DFT results

## chalcopyrite CuInTe₂
PET-OMAD-S+D3(BJ) (machine-learned potential) results
atomic volume: 28.6 A^3/atom
lab value: volume = 29.33 Å³/atom (diffraction)